Computed values

| crystal | space group | system | observed | method | net moment [μB/atom] |
|---|---|---|---|---|---|
| Hf2Co3Ni4 | C2/m, #12 | (010) in-plane biaxial strain of -1.6% | - | PBEsol | 0.3 |
| Nb2MnIr3 | Cmmm | spins 120° spiral | - | r²SCAN | 0.0 |
| ScMn2Ga4 | I4/mmm, #139 | - | - | HSE06 | 1.0 |
| L10 FeNi | P4/mmm | - | Fe0.5Ni0.5 (alloy, Fm-3m): saturation moment per atom 1.56 μB (single crystal, 300 K, disordered, volume magnetization) | HSE06 | 1.8 |
| PdRu6Sn4 | P3m1, #156 | under an applied pressure of 3 GPa | - | LDA | 0.0 |
| Ti6Cr5Al | Immm, #71 | - | - | PBEsol | 0.3 |
| Mn2Se3 | R-3 | - | - | HSE06 | 0.0 |
| BaVCoP2 | I-4m2 | - | - | WC | 0.1 |
| LiY2RuO6 | C2/m, #12 | under an applied pressure of 20 GPa | - | PBEsol+SOC | 0.3 |
| Co2NiIn2 | R3m | - | - | LDA | 0.5 |
| FeBi2F8 | C2/m | +1.5% biaxial strain in the (001) plane | - | HSE06 | 0.4 |
| GdHgGa | P63/mmc | - | - | SCAN+rVV10 | 2.5 |
| Y2Fe17 | R-3m, #166 | - | saturation moment per atom 1.768 μB (powder, 4.2 K, vibrating sample magnetometer) | r²SCAN | 2.2 |
| BaIrPtO6 | P312 | -0.5% biaxial strain in the (0001) plane | - | r2SCAN+rVV10 | 0.3 |
| Mn5Pt4Au | P4/mmm | spins ferromagnetic | - | HSE06 | 2.3 |
| CuCrO2 | P63/mmc | - | - | PBEsol | 0.8 |